At the r2SCANh level, La12Sb3PO28 (space group C2/m) shows a V/N of 15 Å^3/atom. According to r2SCAN+rVV10, K5P3O10 (space group C2/c) has an elastic shear modulus of 14 GPa and a tensile modulus of 37 GPa. According to harmonic phonons in HSE06 (as a correction to r2SCAN's), ordered Mg0.5Cd0.5Se (space group P-4m2) has a minimum Γ-point optical mode frequency with the HSE06 hybrid functional (imaginary modes negative) of 63 1/cm, a HSE06 highest zone-center phonon frequency without the non-analytical correction of 283 1/cm, a minimum phonon frequency over cell-doubling q-points from HSE06 (negative values denote imaginary frequencies) of 38 1/cm, a HSE06 imaginary soft-mode frequency (most negative value, 0 if none) of 0 1/cm, a maximum phonon frequency (HSE06) of 318 1/cm and a first moment of the normalized HSE06 phonon DOS of 156 1/cm. According to r2SCAN meta-GGA, Fe5B2 (space group Cmmm) has a magnetic moment of 1.7 Bohr magnetons per atom. According to r2SCAN meta-GGA, the (100) surface of CaAg16Cd7Si8S32 (space group Cm) has a specific surface energy of 0.2 J/m^2. According to r2SCAN meta-GGA, the (010) surface of MgNb2O6 (space group P21/c) has a specific surface energy of 1.1 J/m^2. According to r2SCAN+rVV10, Sr2GaBr (space group P2_1/m) has a formation energy per atom of -1.2 eV per atom. At the r2SCAN meta-GGA level, Sc6O (space group P-31m) shows a V/N of 21 Å^3/atom. At the DFT (PBEsol) level, Ti3GaC2 (space group P6_3/mmc) shows a V/N of 12 Å^3/atom. According to r2SCAN+rVV10, CuIn3P2S2 (space group P-4m2) has a bulk elastic modulus of 73 GPa. According to r2SCAN meta-GGA, CaTaO2N (space group Pna21) has a density ρ of 7.21 g/cm³, an energy above the lowest-energy combination of other phases of 41 meV atom⁻¹ and a cohesive energy per atom of 6.73 eV per atom. According to r2SCAN+rVV10, the (011) surface of Ca2NbO4 (space group Pbam) has a specific surface energy of 1.1 J/m^2. According to r2SCAN meta-GGA, layered hexagonal MgMoN2 has a donor level depth EC − ED (hydrogenic model) of 65.8 meV, an orbit radius of a donor electron in the hydrogenic model of 6.7 Å and a static relative permittivity εr screening a point charge of 15.0. According to r2SCAN meta-GGA, WNiP2 (space group P6_3/mmc) has a V/N of 13 Å^3/atom. According to HSE06 with spin-orbit coupling, ordered Bi2Te2.5S0.5 (space group R-3m) has a minimum direct gap minus fundamental gap from HSE06 with spin-orbit coupling of 0.00 eV and a HSE06 band gap reduction due to spin-orbit coupling of 0.52 eV. According to the study of doping limits (r2SCAN+rVV10, against HSE06's band edges), hexagonal Ge2Sb2Te5 (space group P-3m1) has an n-type pinning energy below the CBM of 0.61 eV, a p-type Fermi level limit above Ev of -0.06 eV and a doping limit (lesser of n-type and p-type) of -0.06 eV. According to an estimate of Ce³⁺'s light (PBEsol ΔSCF and a learned potential's force constants), gadolinium tantalate (space group P2/c) has an estimated Stokes shift of the Ce³⁺ emission of 0.31 eV and a predicted full width at half maximum of each of the two Ce³⁺ emission sub-bands at 300 K of 253 meV. According to HSE06 hybrid DFT, Sr3WN4 (space group Pmn2_1) has a calculated Eg^dir of 3.25 eV and a bandgap calculated with spin–orbit coupling (SOC) of 3.13 eV. According to r2SCAN meta-GGA, ordered In0.25Al0.75Te (space group P6_3mc) has a bulk elastic modulus of 17 GPa. According to r2SCAN meta-GGA, ThRh2Si2(116) (space group I4/mmm) has a specific surface energy of 1.7 J/m^2. When CaTiO3 (Pnma) is measured, the band gap is 3.5 eV (powder). According to r2SCAN meta-GGA, cubic calcium titanium oxide (space group Pm-3m) has a calculated band-gap energy of 2.3 eV. At the r2SCAN+rVV10 level, Bi2Sn4Se7 (space group C2/m) shows a formation energy per atom of -0.4 eV per atom. At the HSE06 hybrid DFT level, Sr2PdO3 (space group Immm) shows a magnetic moment of 0.0 Bohr magnetons per atom. At the r2SCAN meta-GGA level, MgCdZn2O4(102) (space group I-42m) shows an IP of 5.8 eV.